Within MACE-MPA-0 (machine-learned potential), Ba3SrCu2O6 in C2 is found to have a Voigt–Reuss–Hill shear modulus of 43.78 GPa, a Young's modulus (Voigt–Reuss–Hill average) of 112.2 GPa, a max. Γ phonon freq. (computed cell) of 457.4 cm⁻¹, a mixing energy relative to Ba2CuO3 and Sr2CuO3 in the Immm structure of 16.60 meV per atom, a ν_H of 0.282 and an aggregate compressional wave velocity V_P of 4.939 km/s.

Within HSE06+D3(BJ), sulfur at the selenium position (S_Se) (next to 1 Bi and 5 Sb) in Bi2Sb4Se3Te6 in P1 (1-in-6 replacement) is found to have a calculated largest gap near E_F of 0.480 eV and a calculated energy of the lowest unoccupied state relative to the highest occupied state of 0.480 eV.

Within PET-OMat-S+D3(BJ) (machine-learned potential), B3N2As in R32 is found to have a bulk modulus K of 57 GPa.

Within r2SCAN+D3(BJ), a free-standing 2D crystal of Nb2Te in P4/nmm (2-layer) is found to have an average nearest-neighbour interatomic distance of 2.861 Å, a thickness t measured between outermost atomic centres of 18.16 Å and an average spacing between neighboring layers of 10.60 Å.

a (001)-oriented YBiO4 surface in P2/c (10.9 Å thick) was studied in HSE06, where its calculated direct gap E_g,dir equals 2.732 eV.

Within r2SCAN, scandium at the niobium position (Sc_Nb) (site 3 of 7) in Ti3Nb13 in Amm2 (1-in-26 replacement) is found to have an a-axis length of 6.609 Å, a b of 9.374 Å, a cell parameter along the c axis of 9.271 Å, an avg. dopant–NN distance (8 neighbors) of 2.924 Å and a relative change in volume per atom of 0.558 %.

Within PBEsol, In5Sn2Bi4 in P2/m is found to have a shortest interatomic distance of 3.075 Å.

The (100) surface of BaCoSi2 in Pmmn (7.7 Å film) was studied in LDA, where its electronic density of states near the Fermi level (within about 0.2 eV) equals 0.864 states/eV per atom.

Arsenic at the sulfur position (As_S) (site 2 of 4) in SnW2MoS8 in P-6m2 (1-in-24 replacement) was studied in rVV10, where its electronic density of states near the Fermi level (within about 0.4 eV) equals 0.177 states/eV per atom.

Within r2SCAN, a (010)-oriented ZnSnO3 surface in Pnc2 (7.8 Å thick) is found to have a CBM depth below vacuum of 4.51 eV.

Within PBEsol, Hf substituting for Ti (next to 4 Ir, 4 Rh and 4 Ti) in Ti3IrRh2 in P4/mmm (1 in 12) is found to have an electronic density of states near the Fermi level (within about 0.4 eV) of 1.024 states/eV per atom.

V2Pd3Au3 in Fmmm was studied in HSEsol, where its electronic density of states near the Fermi level (within about 0.4 eV) equals 0.239 states/eV per atom, its spin polarization P close to the Fermi level equals 54.17 % and its largest atomic spin magnetic moment equals 2.509 μB.

Within r2SCAN, molybdenum at the niobium position (Mo_Nb) (6-fold site) in Nb3B2 in P4/mbm (1-in-18 replacement) is found to have an energy of substitution of 0.41 eV.

Within SevenNet-l3i5 (machine-learned potential), germanium at the oxygen position (Ge_O) (site 1 of 4) in CaAl4O7 in C2/c (1-in-28 replacement) is found to have an energy of substitution of 9.33 eV.

CsGeO6I in P312 was studied in HSE06, where its calculated largest gap near E_F equals 4.676 eV and its calculated energy of the lowest unoccupied state relative to the highest occupied state equals 4.676 eV.

Within PBEsol, a (11-20)-oriented Hf2PbC MAX phase surface (5.0 Å thick) is found to have a surface energy per unit area of 2.13 J/m2.

Within LDA, a neutral palladium-on-gold antisite defect (Pd_Au) in PdAu2Ag5 in Pbam (32 atoms per supercell) is found to have an electronic density of states near the Fermi level (within about 0.4 eV) of 0.296 states/eV per atom.

Within optB88-vdW, aluminum at the tin position (Al_Sn) (site 3 of 3) in Sn5BiSe6 in C2/m (1-in-20 replacement) (remark: doubtful: the cells may differ in a second way, such as a distortion that only some of them made, so their differences needn't come from the stated change) is found to have an electronic density of states near the Fermi level (within about 0.4 eV) of 0.241 states/eV per atom.

Within r2SCAN, Be substituting for Ag in α′-Ag3In in Pm-3m (1 in 24) is found to have an electronic density of states near the Fermi level (within about 0.4 eV) of 0.291 states/eV per atom.

Within MS-PBEl, a (010)-oriented CdZnSSe surface in Pm (18.1 Å thick) is found to have a calculated band-gap energy of 1.81 eV. As measured, Cd0.5Zn0.5S0.5Se0.5 (wurtzite, P63mc) has a band gap of 2.43 eV (film, 300 K, optical transmission).

Titanium at the molybdenum position (Ti_Mo) in Mo3Se4 in R-3 (1-in-12 replacement) was studied in SevenNet-0 (machine-learned potential), where its energy of substitution equals -1.40 eV.

KCoCl3 in P63/mmc was studied in PBEsol, where its formation energy per atom equals -1.18 eV per atom.

a (100)-oriented CaRh2GeP surface in I4mm (10.1 Å thick) was studied in HSE06, where its electronic density of states near the Fermi level (within about 0.2 eV) equals 0.347 states/eV per atom.

A free-standing 2D crystal of SnPS3 in R-3 (thickness 1 layer) was studied in r2SCAN+rVV10, where its average nearest-neighbour interatomic distance equals 2.199 Å, its thickness t measured between outermost atomic centres equals 3.333 Å and its a-axis length equals 6.574 Å.

a (100)-oriented BaCu2GaS4 surface in I-42m (6.3 Å thick) was studied in HSE06 (remark: doubtful: it includes the strain energy of another functional's geometry), where its surface energy per unit area equals 0.28 J/m2.

Within PBEsol, Mg substituting for Cd in CdP2 in Pna21 (1 in 8) is found to have an energy of substitution of -0.73 eV.

AlIn2B3P3Sb3 in P31m was studied in PBEsol+D3(BJ), where its formation energy per atom equals 0.09 eV per atom.

The neutral tellurium vacancy (V_Te) (site 4 of 6) in Cd2ZnTe3 in Pm (pure-element reservoirs, 24-atom supercell) was studied in TM (remark: doubtful: it includes the strain energy of another functional's geometry), where its E_f equals 2.71 eV.

K2Cu4Nb2TeSe7 in Cm (dopants on mutually distant sites) was studied in PBEsol, where its energy of the pair relative to the two isolated defects equals 0.001 eV.

a (100)-oriented Ba2TbNbO6 surface in I4/m (5.9 Å thick) was studied in PBEsol, where its surface energy per unit area equals 0.92 J/m2.

Within r2SCAN, indium at the tin position (In_Sn) in Ti5Ga2Sn in Fmmm (1-in-4 replacement) is found to have an a-axis length of 9.730 Å, a b of 9.746 Å, a cell parameter along the c axis of 11.60 Å, an avg. dopant–NN distance (10 neighbors) of 2.856 Å and a relative change in volume per atom of 0.090 %.

Within N12, the (100) surface of Zn5S3Se2 in Imm2 (7.7 Å film) is found to have an ionization potential (IP) of 5.81 eV.